Calculated properties

Q: What does r²SCAN+SOC give for LaRhP(110) (I4<sub>1</sub>md, no. 109) (7.2 Å thick)?
A: The work function is 3.39 eV.

Q: What does DFT (r2SCAN) give for ScNiAl<sub>2</sub>(001) (Cmcm, no. 63) (10.0 Å thick)?
A: The work function is 4.02 eV.

Task: estimate the DFT (r2SCAN) result for Pt<sub>7</sub>Ni<sub>2</sub>(11-20) (P-31m, no. 162) (9.4 Å thick).
Answer: work function 5.29 eV

Task: estimate the DFT (r2SCAN) result for a (110) film of Ti2FeIn (about 8 Å thick (on the ordered crystal's own axes)).
Answer: work function 4.46 eV

Task: estimate the DFT (r2SCAN) result for a (11-20) film of Ti2SnN (about 8 Å thick (on the ordered crystal's own axes), with Pb for the outermost Sn).
Answer: work function 3.58 eV

Task: estimate the hybrid DFT (HSE06) result for the (010) surface of PuNiC2 (Amm2) (6.8 Å film).
Answer: work function 3.90 eV

Task: estimate the hybrid DFT (HSE06) result for TaWMo<sub>2</sub>(010) (Imm2, no. 44) (9.0 Å thick).
Answer: work function 4.64 eV

Task: estimate the DFT (r2SCAN) result for Ti<sub>2</sub>Zn<sub>5</sub>Si(100) (Pbam, no. 55) (13.7 Å thick).
Answer: work function 3.50 eV

Q: What does DFT-PBEsol give for a (10-10) slab of K<sub>2</sub>AlF<sub>6</sub> (slab thickness of about 10 Å, indexed in the ordered cell, K atoms nearest the surface replaced with Na)?
A: The work function is 8.39 eV.

Task: estimate the r²SCAN+D3(BJ) result for AgCu(100) (P4/nmm, no. 129) (8.5 Å thick).
Answer: work function 4.26 eV

Q: What does DFT (LDA) give for V<sub>4</sub>NiGa(100) (Cmmm, no. 65) (5.9 Å thick)?
A: The work function is 4.80 eV.

Q: What does r²SCAN+D3(BJ) give for the (11-20) surface of AlB2 (P6/mmm) (4.5 Å film) (remark: doubtful)?
A: The work function is 5.02 eV.

Q: What does HISS+SOC give for Nb<sub>2</sub>Co(101) (I4/mcm, no. 140) (9.6 Å thick)?
A: The work function is 4.01 eV.

Q: What does DFT-PBEsol give for the (010) surface of BaCaFeN2 (C2/m) (4.9 Å film) (remark: not the ground state)?
A: The work function is 2.49 eV.

Q: What does DFT (r2SCAN) give for ScPdSi(11-20) (P-6m2, no. 187) (10.6 Å thick) (remark: doubtful: the cells may differ in a second way, such as a distortion that only some of them made, so their differences needn't come from the stated change)?
A: The work function is 4.18 eV.

Q: What does DFT-PBEsol give for the (100) surface of ScRhPtSn (I-4m2) (4.2 Å film)?
A: The work function is 3.67 eV.

Task: estimate the HSEsol result for an ultrathin sheet of TaSe<sub>2</sub> (R-3m, no. 166) (4-layer).
Answer: work function 4.81 eV
In the lab, TaSe2 (P63/mmc) shows a work function of 5.5 eV (film, 4 layers, in-situ ultraviolet photoemission).

Q: What does DFT-PBEsol give for a (10-10) film of La6GaSb2 (about 15 Å thick (on the ordered crystal's own axes))?
A: The work function is 2.94 eV.

Task: estimate the hybrid DFT (HSE06) result for a (101) slab of PtSi (≈8-Å-thick layer).
Answer: work function 4.70 eV

Q: What does DFT (r2SCAN) give for a (110) slab of CrRuIrGa (around 10 angstroms thick, outermost chromium swapped out for vanadium)?
A: The work function is 4.90 eV.

Task: estimate the r²SCAN+SOC result for Pd<sub>3</sub>AuBi<sub>6</sub>Sb<sub>2</sub>(0001) (R-3, no. 148) (4.0 Å thick) (remark: doubtful: the cells may differ in a second way, such as a distortion that only some of them made, so their differences needn't come from the stated change).
Answer: work function 3.94 eV

Q: What does r²SCAN+SOC give for MgPtIn(110) (F-43m, no. 216) (11.1 Å thick)?
A: The work function is 4.06 eV.

Task: estimate the DFT-PBEsol result for a (100) film of Ag8Ge (about 9 Å thick).
Answer: work function 4.39 eV

Task: estimate the DFT-PBEsol result for the (110) surface of beta-PtO2 (Pnnm) (15.9 Å film).
Answer: work function 6.78 eV

Q: What does DFT-PBEsol give for Ag<sub>2</sub>In<sub>2</sub>Sn(100) (P4/mbm, no. 127) (12.3 Å thick)?
A: The work function is 4.18 eV.

Q: What does SCAN+rVV10 give for TiNbMoCo(010) (Imm2, no. 44) (8.5 Å thick)?
A: The work function is 4.32 eV.

Q: What does hybrid DFT (HSE06) give for CaPdBi(100) (Pnma, no. 62) (14.8 Å thick)?
A: The work function is 3.97 eV.

Task: estimate the DFT (r2SCAN) result for Rh<sub>3</sub>BSn(101) (P4/mbm, no. 127) (10.2 Å thick).
Answer: work function 4.38 eV

Q: What does v2-sregTM give for CaMnIrGe<sub>2</sub>(100) (I-4m2, no. 119) (4.0 Å thick)?
A: The work function is 3.64 eV.

Task: estimate the hybrid DFT (HSE06) result for FeRh<sub>2</sub>Ge(100) (I4/mmm, no. 139) (7.9 Å thick).
Answer: work function 4.48 eV

Q: What does DFT-PBEsol give for TiFe<sub>2</sub>Rh(110) (F-43m, no. 216) (4.2 Å thick) (remark: doubtful)?
A: The work function is 4.49 eV.

Task: estimate the MVS result for AlB<sub>2</sub>P<sub>2</sub>As(100) (I-4m2, no. 119) (6.9 Å thick).
Answer: work function 5.02 eV